Calculated properties

When an isolated sheet of Hf2ZrS6 (under an in-plane biaxial strain of +2%) is calculated with PET-OMat-S (machine-learned potential), the energy relative to the unstrained structure is 8.491 meV per atom and the avg. in-plane σ2D (tension > 0) is 1.676 N/m.
We ran GGA-PBE on NbN (Fm-3m) (on the lattice of ZrN) and found that its average nearest-neighbor distance is 2.297 Å and its average nearest-neighbor distance at the 6-coordinate Nb site is 2.297 Å.
We ran SevenNet-l3i5 (machine-learned potential) on rhombohedral CsInCl4 (No. 166) (remark: doubtful: the cell is unstable against strain in DFT) and found that its elastic tensor component C11 is 13.83 GPa, its elastic tensor component C12 is 41.31 GPa, its elastic tensor component C13 is 14.89 GPa, its elastic tensor component C33 is 23.74 GPa and its elastic tensor component C44 is 11.92 GPa.
We ran GGA-PBE on monoclinic Hf2ZrTiSi4 (No. 6) and found that its average DOS within approximately ±0.2 eV of the Fermi level is 0.264 states/eV per atom.
When HgZnTe2 (P3m1) is calculated with PBE+D3 (remark: doubtful: it includes the strain energy of another functional's geometry), the formation energy per atom is -0.22 eV per atom.
We ran GGA-PBEsol on rhombohedral PbZnSe2 (No. 166) (-3.6% (0001) biaxial strain) and found that its lowest ω_opt(Γ) (< 0 if imaginary) is 34.32 1/cm.
We ran r²SCAN on orthorhombic Si2CGe (No. 31) and found that its average volume per atom is 14.9 Å³ per atom.
We ran GGA-PBEsol on orthorhombic Bi2MoO6 (No. 64) (at 8 GPa) and found that its average volume per atom is 12.4 Å³ per atom. Experiment gives Bi2MoO6 (Pca21) at ambient pressure a volume of 13.64 Å³/atom (diffraction).
We ran revPBE on cubic Ti3Zn (No. 221) and found that its theoretical band gap is 0.00 eV.
When Heusler TmAu2In (No. 225) is calculated with GGA-PBEsol, the average volume per atom is 20.3 Å³ per atom. Experiment gives it a volume of 20.14 Å³/atom (diffraction).
When monoclinic TiSnPt2S8 (No. 12) (biaxially strained by +3.6% in the (001) plane, cell otherwise fixed) is calculated with GGA-PBE, the direction-averaged hole mass mh (harmonic mean) is 0.796 m0, the energy relative to the unstrained structure is 16.37 meV per atom and the average in-plane stress (tensile positive) is 3.278 GPa.
We ran PET-OMAD-S (machine-learned potential) on K3Cl2Br (I4/mmm) (+2% uniaxial strain along [110]) (remark: without LO-TO splitting) and found that its highest-frequency Γ mode without LO–TO splitting is 144 1/cm.